Computed values

Calculations on CdZnSb<sub>4</sub> in No. 19 with AMSET without the carriers' screening of phonons (r2SCAN's bands fitted to HSE06's, with spin-orbit coupling) yield a Seebeck coefficient calculated with AMSET at 600 K and an electron concentration of 10¹⁹ cm⁻³ of -410 uV/K and an inverse electron lifetime due to polar phonons in the impurity-free crystal at 600 K of 19.6 per ps.
With r2SCAN+rVV10, we obtain for TiBi<sub>4</sub> in No. 124 a theoretical density of 9.99 g/cm³, a formation energy ΔE<sub>cp</sub> relative to the most competing phases of 70 meV/atom, a cohesive energy of the solid of 3.05 eV/atom and a total density of states (TDOS) at E<sub>F</sub> of 0.67 per eV per atom.
Calculations on AlN (aluminium nitride) in No. 31 with r²SCAN (remark: without LO-TO splitting) yield a highest Γ-point phonon frequency of 880 cm⁻¹. In the lab, AlN (F-43m) shows a highest zone-centre phonon of 646 cm⁻¹ (film, infrared spectroscopic ellipsometry).
With Boltzmann equation in the hybrid HSE06, we obtain for Ca<sub>2</sub>V<sub>2</sub>O<sub>7</sub> (calcium pyrovanadate) in No. 14 (temperature: 300) a directionally averaged HSE06 κ<sub>L</sub> at 300 K of 1.96 W/mK, a lattice thermal conductivity along the least conductive direction at 300 K (BTE, HSE06) of 1.67 W/mK, a max-to-min anisotropy ratio of the phonon thermal conductivity at 300 K from HSE06 BTE calculations of 1.36, a HSE06 mean relative line width of the phonon modes at 300 K from the Peierls-Boltzmann equation of 3.51 % and a relative coherence contribution to the lattice thermal conductivity at 300 K (BTE, HSE06) of 27.39 %.
Calculations on RbCuF<sub>3</sub> (rubidium copper trifluoride) in No. 140 with r²SCAN yield a bulk modulus K of 51 GPa.
Calculations on BiCuTeSe in R3m with GGA-PBEsol yield a bulk modulus K of 61 GPa.
With r²SCAN, we obtain for NiCu<sub>3</sub>Ga<sub>4</sub>Al<sub>4</sub> in No. 215 an atomic volume of 15.4 Å³/atom.
Calculations on Be<sub>4</sub>HfN<sub>4</sub> in No. 164 with r2SCANh yield a net spin moment of 0.00 μB per atom.
Calculations on Ca<sub>3</sub>Y<sub>3</sub>Bi<sub>2</sub>Se<sub>4</sub>(01-14) in No. 164 with r2SCAN+rVV10 yield a work function of 2.90 eV.
Calculations on ZnIr2Te4 in Fd-3m with r2SCAN+rVV10 yield a bulk modulus K of 86 GPa.
Calculations on Ge<sub>6</sub>W<sub>8</sub>Mo<sub>3</sub>As<sub>6</sub>Te<sub>6</sub>Se<sub>2</sub>S<sub>14</sub> in No. 143 (temperature: 300) with r2SCAN+rVV10 yield an average LTC at 300 K excluding isotope scattering, from r2SCAN Boltzmann transport calculations of 29.88 W/mK, a fractional four-phonon contribution to the inverse lifetime of heat-carrying phonons at 300 K from Boltzmann transport theory at the r2SCAN level of 7.0 % and a cutoff MFP giving half of the total lattice thermal conductivity at 300 K by the BTE with the r2SCAN meta-GGA of 204.3 nm.
With r²SCAN, we obtain for Na<sub>3</sub>IrB in No. 129 a shear modulus of 17 GPa and a Young's modulus (Y) of 40 GPa.
With Meep, on r2SCAN, we obtain for Cu3Si2 in R-3m a dense-line contrast of the mask of 92.1 % and a mask-induced best-focus difference between two pitches of 11.1 nm.
With a learned potential, quasi-harmonic to first order, on a structure that the potential relaxed and DFT didn't, we obtain for PON (phosphoryl nitride) in No. 76 a MLIP-predicted CLTE at T = 300 K, averaged over the three axes of 6.5 ppm/°C, a mean linear thermal expansion coefficient from 300 to 1000 K predicted by a machine-learning potential of 8.2 ppm/°C, a thermodynamic Grüneisen parameter at 300 K computed with a machine-learned interatomic potential of 0.47, a MLIP-predicted isochoric thermal pressure coefficient at 300 K of 0.90 MPa/K, an axial thermal expansivity along a at T = 300 K using a machine-learned force field of 5.4 ppm/°C and a MLIP-predicted axial thermal expansion coefficient α<sub>b</sub> at 300 K of 5.4 ppm/°C.
Calculations on LiScIrAs in No. 216 with r²SCAN yield a theoretical density of 8.89 g/cm³, a formation energy ΔE<sub>cp</sub> relative to the most competing phases of 199 meV/atom, a cohesive energy of the solid of 4.73 eV/atom and a total density of states (TDOS) at E<sub>F</sub> of 0.01 per eV per atom.
Calculations on B2 PdCu with r²SCAN yield a formation enthalpy of -0.12 eV/atom. Measurements on it find a formation enthalpy of -25.3 kJ/mol.